AuPdCa2 (Immm, orthorhombic)
functional: r2SCAN
cell parameter a: 5.020 Å
length of lattice vector b: 5.033 Å
c: 7.140 Å
density: 7.061 g/cm3
average nearest-neighbor distance ⟨d_NN⟩: 3.080 Å
mean interatomic distance between palladium and its 8 nearest neighbouring atoms: 3.083 Å

ordered Cd0.2Zn0.8Se0.8Te0.2 (Imm2, orthorhombic), P = 2 GPa
functional: HSE06
cell parameter a: 4.093 Å
length of lattice vector b: 4.112 Å
c: 29.15 Å
density: 5.533 g/cm3
average nearest-neighbor distance ⟨d_NN⟩: 2.489 Å
shortest bond length from Se to its first coordination sphere: 2.457 Å

Zr2Hf2CN3 (P3m1, trigonal)
functional: r2SCAN
cell parameter a: 3.188 Å
c: 10.98 Å
density: 10.19 g/cm3
average nearest-neighbor distance ⟨d_NN⟩: 2.274 Å

TeO3 (R-3c)
functional: r2SCAN
cell parameter a: 4.945 Å
c: 13.08 Å
density: 6.317 g/cm3
average nearest-neighbor distance ⟨d_NN⟩: 1.917 Å
shortest bond length from O to its first coordination sphere: 1.917 Å
d_max from O to its first coordination shell: 1.917 Å
observed: a = 4.908, c = 13.061 Å (diffraction), density = 5.08 g/cm³ (288 to 298 K)